Within r2SCAN, a neutral Pd vacancy in a sheet of Pd2Se3 (20-atom cell) is found to have a calculated largest energy gap near the Fermi level of 0.548 eV and a calculated E$_{LUMO}$ − E$_{HOMO}$ of 0.000 eV. Within r2SCAN+D3(BJ), ZrS2 (P63mc) is found to have a calculated largest energy gap near the Fermi level of 1.286 eV and a calculated E$_{LUMO}$ − E$_{HOMO}$ of 1.286 eV. Experimentally, ZrS2 (P-3m1) has a band gap of 1.82 eV. Within HSE06+D3(BJ), HfZrS$_2$Se$_2$ (P2/m) is found to have a calculated largest energy gap near the Fermi level of 1.202 eV and a calculated E$_{LUMO}$ − E$_{HOMO}$ of 1.202 eV. Selenium incorporated on the aluminum sublattice in strontium aluminum niobate (Sr$_2$AlNbO$_6$) (Fm$\bar{3}$m) (1/4 substitution) was studied in optB88-vdW, where its calculated largest energy gap near the Fermi level equals 2.507 eV and its calculated E$_{LUMO}$ − E$_{HOMO}$ equals 0.000 eV. Gallium incorporated on the magnesium sublattice (6-fold site) in magnesium orthosilicate (Mg$_2$SiO$_4$) (Cmc2$_1$) (1/12 substitution) was studied in HSE12, where its calculated largest energy gap near the Fermi level equals 4.254 eV, its calculated E$_{LUMO}$ − E$_{HOMO}$ equals 1.556 eV, its total magnetization of the cell equals 1 Bohr magnetons and its max. atomic spin moment m$_s$ equals 0.241 Bohr magnetons. In experiments on undoped Mg2SiO4 (Pnma), the optical gap is 8.4 eV (optical absorption and reflectivity). AgZn2AlO4 (I-42m) was studied in HSE06, where its calculated largest energy gap near the Fermi level equals 1.918 eV and its calculated E$_{LUMO}$ − E$_{HOMO}$ equals 1.918 eV. Within HSE06, indium disilicate (In$_2$Si$_2$O$_7$) (C2/m) is found to have a calculated largest energy gap near the Fermi level of 4.746 eV and a calculated E$_{LUMO}$ − E$_{HOMO}$ of 4.746 eV. A neutral strontium vacancy in BaSr$_2$CrF$_8$ (P$\bar{1}$) (calculated in a cell of 36 atoms) was studied in HSE06, where its calculated largest energy gap near the Fermi level equals 4.123 eV, its calculated E$_{LUMO}$ − E$_{HOMO}$ equals 4.123 eV, its total magnetization of the cell equals 10 Bohr magnetons and its max. atomic spin moment m$_s$ equals 3.279 Bohr magnetons. Within HSE06, I substituting for Br (site 1 of 3) in Nb2Tl5S4Br9 (Immm) (11.1% I) is found to have a calculated largest energy gap near the Fermi level of 2.694 eV and a calculated E$_{LUMO}$ − E$_{HOMO}$ of 2.694 eV. Antimony incorporated on the phosphorus sublattice (site 2 of 4) in In$_2$GaP$_2$As (Cm) (1/12 substitution) was studied in RS-DDH, where its calculated largest energy gap near the Fermi level equals 0.888 eV and its calculated E$_{LUMO}$ − E$_{HOMO}$ equals 0.888 eV. Within HSE06, MgCd$_2$ZnSe$_4$ (Pm) is found to have a calculated largest energy gap near the Fermi level of 2.045 eV and a calculated E$_{LUMO}$ − E$_{HOMO}$ of 2.045 eV. Within HISS, Cd$_2$ZnS$_2$Te (P3m1) is found to have a calculated largest energy gap near the Fermi level of 0.877 eV and a calculated E$_{LUMO}$ − E$_{HOMO}$ of 0.877 eV.